Simulation summary

[LDA] ordered Mg0.5Cd0.5SiAsP in C2, No. 5, 1 + 1 superlattice: theoretical bandgap energy = 1.36 eV
[GW (G0W0@LDA)] indium(I) bromide (InBr) in Cmcm, No. 63: theoretical bandgap energy = 1.39 eV [experimental value: band gap = 2.13 eV (single crystal, 2 K, wavelength-modulated absorption)]
[HSEsol] SScSeTl in P2/m, No. 10, 1 + 1 superlattice: theoretical bandgap energy = 0.77 eV
[r2SCAN+D3(BJ)] ordered In0.5Ga0.5Te, isolated sheet, two layers, parallel, Te over a hollow: theoretical bandgap energy = 1.18 eV
[HSE06@PBE] gallium phosphide (GaP) in R-3m, No. 166: theoretical bandgap energy = 1.47 eV [experimental value: GaP (F-43m): band gap = 2.25 eV (p-type)]
[LDA] CuAu-type silver indium sulfide: theoretical bandgap energy = 0.00 eV [experimental value: AgInS2 (phase not stated): band gap = 1.87 eV (approximate)]
[r²SCAN] ReW2 in Fmmm, No. 69: theoretical bandgap energy = 0.00 eV
[HSE06] SbScSe2Te, isolated sheet, two layers, parallel, Te over Se (remark: doubtful: the gap is so narrow that the bands may be crossed or inverted): theoretical bandgap energy = 0.06 eV
[GW (G0W0@PBE)] ordered WS1.5Se0.5 in P3m1, No. 156 (remark: doubtful): theoretical bandgap energy = 1.28 eV
[B3LYP] ordered Y3Al0.5Ga0.5C in R-3m, No. 166, 2 + 2 superlattice: theoretical bandgap energy = 0.53 eV
[HSE06@PBE] Ga2SeS, sheet, two layers, parallel, S over Se: theoretical bandgap energy = 2.66 eV
[PBE] CdHfPdZn in Pmmm, No. 47: theoretical bandgap energy = 0.00 eV